Computed values

| crystal | symmetry | system | theory | remark | result | measured |
|---|---|---|---|---|---|---|
| MgZrCo4 | F-43m | - | MACE-MPA-0 (machine-learned potential) | - | bulk modulus K 143 GPa | - |
| Y2Fe2CSi2 | C2/m | at 6 GPa | DFT (LDA) | - | V/N 14.0 Å³/atom | - |
| Ti6ZnSn | Pm-3 | - | DFT-PBEsol | - | formation energy from the elements -0.24 eV/atom | - |
| NaAgF2 | R-3m | - | DD-r2SCANH+SOC | - | computed E_g (direct) 6.887 eV | - |
| TiCo3Zn2 | P4/mmm | - | DFT-r2SCAN | - | density of states N(E) averaged over approximately E_F ± 0.2 eV 0.531 states/eV per atom; G_Hill 94.26 GPa; E_VRH 242.6 GPa; single-crystal elastic constant C11 278.9 GPa; single-crystal elastic constant C12 158.1 GPa; single-crystal elastic constant C13 138.1 GPa | - |
| silicon(IV) sulfide | P3221 | - | PET-OMAD-S (machine-learned potential) | without LO-TO splitting | highest optical phonon frequency at Γ 537 cm⁻¹ | SiS2 (bulk chain structure of edge-sharing tetrahedra, Ibam): highest zone-centre phonon = 630 cm⁻¹ (Raman) |
| LaCo2NiCu2 | Cccm | - | DFT-HSE06 | doubtful: it includes the strain energy of another functional's geometry | energy of mixing ΔE_mix (reference states: LaNi3Cu2 and LaCo3Cu2, both in space group P6/mmm) -27.82 meV atom⁻¹ | - |
| LiZn2ScO4 | I-42m | - | optB88-vdW | without LO-TO splitting | highest optical phonon frequency at Γ 602 cm⁻¹ | - |